First-principles data

When YAu4Sn [P4/mmm] is calculated with LDA (VWN), the electronic DOS in a window of about ±0.4 eV centered on the Fermi energy is 0.359 states/eV per atom. When Fe3Al2Si [P63/mmc] is calculated with r²SCAN, the magnetization M is 0.89 μB per atom. When a neutral cobalt-site vacancy (next to 4 Fe, 5 Ni and 3 Pt) in Fe3Co2Pt3Ni4 [Pm] (24 atoms/cell) is calculated with r²SCAN, the electronic DOS in a window of about ±0.4 eV centered on the Fermi energy is 0.599 states/eV per atom, the spin polarization around the Fermi energy is -44.90 %, the total magnetization of the cell is 32.03 μB and the highest spin magnetic moment among all atomic sites is 3.214 μB. When Ba4Al [I4/m] is calculated with HSE12s, the electronic DOS in a window of about ±0.4 eV centered on the Fermi energy is 0.950 states/eV per atom. We ran GGA-PBEsol on CaGa4 (100) [I4/mmm] (13.0 Å thick film) and found that its surface formation energy is 0.74 J/m^2. We ran r²SCAN on neutral antisite calcium on the bismuth sublattice (site 2 of 2) in CaBi2RuO6 [R3] (30-atom supercell, referenced to the pure elements) and found that its defect formation energy is -4.66 eV. We ran GGA-PBEsol on Pb substituting for Fe in KFeO2 [I-42d] (1 in 8) and found that its ΔE_sub is 1.98 eV. When a selenium dopant on a sulfur site (site 3 of 3) in Ag2SiS3 [P21/c] (1-in-12 replacement) is calculated with DD-RSH-CAM, the computed largest eigenvalue gap in the neighborhood of the Fermi level is 3.033 eV and the computed energy gap between occupied and unoccupied states is 3.033 eV. We ran GGA-PBEsol on Ba2AgIn2 (010) [C2/m] (10.4 Å thick film) and found that its avg. NN distance rNN is 2.979 Å, its film thickness (nucleus to nucleus) is 8.306 Å and its smallest interatomic separation is 2.744 Å. When Ta2Co (100) [I4/mcm] (12.1 Å thick film) is calculated with r²SCAN, the work function is 3.59 eV. When a nitrogen dopant on a boron site in Nb3B2 [P4/mbm] (1-in-12 replacement) is calculated with GGA-PBEsol, the ΔE_sub is 0.88 eV. We ran GGA-PBEsol on a bismuth dopant on a silicon site in Sc2Rh5B2Si [P4/mbm] (1-in-4 replacement) and found that its electronic DOS in a window of about ±0.4 eV centered on the Fermi energy is 0.266 states/eV per atom. We ran HSE06 on InGa2As3 (100) [C2] (18.4 Å thick film) and found that its surface formation energy is 0.60 J/m^2. When an arsenic dopant on a selenium site (site 4 of 4) in NbMoS2Se2 [Pm] (1-in-8 replacement) is calculated with rev-vdW-DF2 (remark: doubtful: it includes the strain energy of another functional's geometry), the ΔE_sub is 1.55 eV. We ran GGA-PBEsol on a neutral rubidium-site vacancy in CsRbLi4Sb2 [Pmm2] (32 atoms/cell) (remark: doubtful) and found that its total magnetization of the cell is 0.495 μB and its highest spin magnetic moment among all atomic sites is 0.041 μB. When Pt2NiAg (11-20) [R-3m] (8.2 Å thick film) is calculated with HISS, the computed E_gap is 0.00 eV. When a magnesium dopant on a zinc site (5-fold site) in Ca3Cu3Zn8 [C2/m] (1-in-16 replacement) is calculated with r²SCAN, the unit cell dimension a is 13.28 Å, the cell parameter along the b axis is 9.269 Å, the lattice constant c is 4.278 Å, the mean dopant–neighbour distance over the 5 closest atoms is 2.711 Å and the relative change in mean atomic volume is 2.066 %. We ran HSE06 on D019 Fe3Ge (10-10) (8.8 Å thick film) and found that its computed E_gap is 0.00 eV. We ran SevenNet-0+D3(BJ) (machine-learned potential) on SrZrF6 [Fm-3m] and found that its volume per atom is 21.9 Å³/atom. When Ga3Fe5N [I4mm] is calculated with GGA-PBEsol, the formation energy per atom is -0.17 eV per atom. We ran HSE06@PBE on rutile GeO2 (100) (4.4 Å thick film) and found that its E_vac − E_VBM is 9.98 eV. We ran HSE06 on Rb3TaSe3Te [Cmc21] and found that its formation energy per atom is -1.17 eV per atom. When a (001) film of Y2Sb (about 8 Å thick, with Er for the outermost Y) is calculated with GGA-PBEsol, the avg. NN distance rNN is 3.143 Å, the vertical distance between the top and bottom atoms is 5.643 Å and the substituent–host nearest-neighbor distance in the film is 3.154 Å. We ran r²SCAN on a neutral oxygen-site vacancy (next to 2 Pt and 1 Sn) in a sheet of SnPtO4 (36 atoms/cell) (remark: doubtful) and found that its E_vac − E_VBM is 7.48 eV. When Si substituting for As (site 5 of 5) in In8PAs7 [Pmm2] (1 in 14) is calculated with LDA (remark: doubtful: it includes the strain energy of another functional's geometry), the ΔE_sub is 1.46 eV. We ran r²SCAN on Lu2Sc2CS3 [Cmmm] and found that its mean interatomic distance between lutetium and its 6 nearest neighbouring atoms is 2.609 Å. When Ru2IrSi3 (110) [P4/mmm] (10.4 Å thick film) is calculated with PET-OMAD-S (machine-learned potential), the surface formation energy is 1.22 J/m^2. When Hf8Sn (110) [I4/mmm] (13.4 Å thick film) is calculated with HSE06 (remark: doubtful: it includes the strain energy of another functional's geometry), the surface formation energy is 2.12 J/m^2. We ran HSE06 on HfZr4Zn (110) [P4/mmm] (4.4 Å thick film) and found that its computed E_gap is 0.00 eV. When ZrCuGeAs (100) [P4/nmm] (7.4 Å thick film) is calculated with optPBE-vdW, the work function is 4.71 eV. We ran HSE06 on scrutinyite-type SnO2 (110) (3.7 Å thick film) and found that its E_vac − E_VBM is 8.87 eV. When SnO2 (rutile, P42/mnm) is measured, the ionisation energy is 8.5 eV. We ran SevenNet-l3i5 (machine-learned potential) on a sodium dopant on an aluminum site in cubic double perovskite Sr2AlNbO6 (1-in-4 replacement) (remark: doubtful) and found that its ΔE_sub is 8.07 eV.